Simulation summary

| Formula | Symmetry | Method | Bulk modulus [GPa] | observed |
|---|---|---|---|---|
| kagome CsTi$_3$Bi$_5$ | - | vdW-DF-cx | 31 | - |
| spinel manganous ferrite | - | r2SCAN0 | 188 | bulk modulus = 185 GPa (spinel) |
| chalcopyrite zinc germanium diphosphide | I$\bar{4}$2d | HSEsol | 90 | bulk modulus = 79 GPa (energy-dispersive x-ray diffraction in a diamond anvil cell) |
| gadolinium orthovanadate | I4$_1$/amd | GGA-PBE | 119 | bulk modulus = 114.6 GPa (powder, ultrasonic measurements) |
| NaCaB5O6(OH)6·5H2O | P-1 | revTPSS | 31 | - |
| wolframite indium orthoniobate | - | BLYP | 151 | bulk modulus = 179 GPa (powder, synchrotron X-ray diffraction under pressure) |
| hcp holmium | - | LDA | 48 | bulk modulus = 42 GPa (hcp, equation of state fit) |
| zinc-blende mercury(II) selenide | F$\bar{4}$3m | BLYP | 34 | bulk modulus = 50 GPa |
| L12 Zr$_3$Al | - | AM05 | 106 | - |
| beta-dipotassium sulfate | - | vdW-DF3-opt2 | 36 | - |
| L12 trinickel aluminide | - | RPBE | 168 | bulk modulus = 173.9 GPa (L1_2) |
| yttrium nickel borocarbide | I4/mmm | PET-MAD, Reuss's bound at 300 K, on a structure that the potential relaxed and DFT didn't | 172 | bulk modulus = 180 GPa (body-centred tetragonal borocarbide, single crystal, resonant ultrasound spectroscopy) |